DFT results

| Formula | Symmetry | System | Functional | Result | experimental value |
|---|---|---|---|---|---|
| C<sub>2</sub>TiW | P6<sub>3</sub>/mmc | wavelength: 633, thickness: 10 | r2SCAN, from the optical spectrum | plasma frequency of the conduction electrons 1.91 eV | - |
| SnSb2Te | R3m | - | r2SCAN | volume per atom 33.2 A^3/atom | - |
| K2TiOF4 | P4mm | - | HSE06 | magnetic moment 0.00 μ_B/atom | - |
| SrLa3InSe3 | Pm-3m | - | r2SCAN+rVV10 | crystal density 5.81 g/cm³; signed distance to the hull of all other phases (positive above) 34 meV/atom; cohesive energy per atom 5.03 eV atom⁻¹; D(E<sub>F</sub>) 0.18 per eV per atom | - |
| CsAlCl<sub>4</sub> (cesium tetrachloroaluminate) | I4<sub>1</sub>/a | - | r2SCAN+rVV10 | volume per atom 32.5 A^3/atom | CsAlCl4 (Pnma): volume 32.35 Å³/atom (diffraction) |
| LiBr<sub>3</sub>·2H<sub>2</sub>O | P2/m | - | r2SCAN | high-frequency dielectric constant 3.49 | - |
| BaBr<sub>3</sub>Na | Cmcm | - | Boltzmann equation in r2SCAN | directionally averaged lattice contribution to the thermal conductivity at 300 K (DFT, r2SCAN) 0.66 W/(m K) | - |
| Ba2ScSbO6 | Fm-3m | - | r2SCAN+rVV10 | volume per atom 13.8 A^3/atom | - |
| Hf<sub>2</sub>Se<sub>6</sub>Zr | P-31m | - | r2SCAN | ε(0) 34.0 | - |
| CaF<sub>4</sub>OTi | Cc | - | PBEsol | E<sub>form</sub> -3.58 eV atom⁻¹ | - |
| HScSi | Cmcm | - | r2SCAN | crystal density 3.29 g/cm³; signed distance to the hull of all other phases (positive above) 22 meV/atom; D(E<sub>F</sub>) 0.17 per eV per atom | - |
| O<sub>9</sub>ScV<sub>3</sub> | R32 | - | r2SCAN, of the electrons alone, at long wavelengths | RI 1.882; birefringence 0.081 | - |
| InOBr | Pmmn | - | r2SCAN+rVV10 | E<sub>form</sub> -1.51 eV atom⁻¹ | - |
| ZnTiMoO6 | R3 | - | r2SCAN | magnetic moment 0.00 μ_B/atom | - |
| YbGaAl | P63mc | - | BEEF-vdW | volume per atom 21.2 A^3/atom | - |
| Al<sub>2</sub>SiSr | Cmcm | - | r2SCAN+rVV10 | E<sub>form</sub> -0.34 eV atom⁻¹ | - |
| Hg<sub>2</sub>Se<sub>4</sub>Sn | I-4 | - | optB86b-vdW | crystal density 6.98 g/cm³; signed distance to the hull of all other phases (positive above) 8 meV/atom | density 7.03 g/cm³ (thiogallate (defect chalcopyrite)) |
| GaGeTe (gallium germanium telluride) | P-3m1 | - | r2SCAN+rVV10 | E<sub>form</sub> -0.28 eV atom⁻¹ | - |
| AlHSiSr | P3m1 | - | DD-r2SCANH with spin-orbit coupling | minimum direct energy gap less the fundamental gap with the dielectric-dependent hybrid DD-r²SCANH 0.60 eV | - |
| Mg3NbON3 | Pm-3m | temperature: 600, bands: hse06, doping: 21 | Boltzmann transport at a constant relaxation time (r2SCAN's bands fitted to HSE06's, with spin-orbit coupling) | p-type Seebeck coefficient S (CRTA, p = 10²¹ cm⁻³, T = 600 K) 87 uV/K; m*<sub>cond</sub> (p = 10²¹ cm⁻³, T = 600 K) 0.65 mₑ; Fermi surface complexity factor at a hole concentration of 10²¹ cm⁻³ and 600 K 3.6; maximum p-type power factor at 600 K (τ = 10 fs) 23.1 μW/(cm K²); p-type PF_max (best axis, 600 K, τ = 10 fs) 23.1 μW/(cm K²); ratio of the maximum p-type power factor along the best axis to the worst-axis power factor at the same carrier concentration and 600 K 1.0 | - |
| Bi<sub>3</sub>CsTl<sub>4</sub> | R-3m | - | r2SCAN, from the Fermi surface | mean plasma energy ħω_p 2.82 eV | - |
| AgCdLa | P-62m | - | r2SCAN | crystal density 7.74 g/cm³; signed distance to the hull of all other phases (positive above) -3 meV/atom; cohesive energy per atom 2.99 eV atom⁻¹; D(E<sub>F</sub>) 0.92 per eV per atom | - |
| La<sub>2</sub>Ru<sub>2</sub>Yb | Cmmm | - | PBE | crystal density 8.26 g/cm³; signed distance to the hull of all other phases (positive above) 135 meV/atom; cohesive energy per atom 4.80 eV atom⁻¹; D(E<sub>F</sub>) 1.59 per eV per atom | - |
| BaBiPo<sub>8</sub> | R-3m | - | r2SCAN+rVV10 | E<sub>form</sub> -0.30 eV atom⁻¹ | - |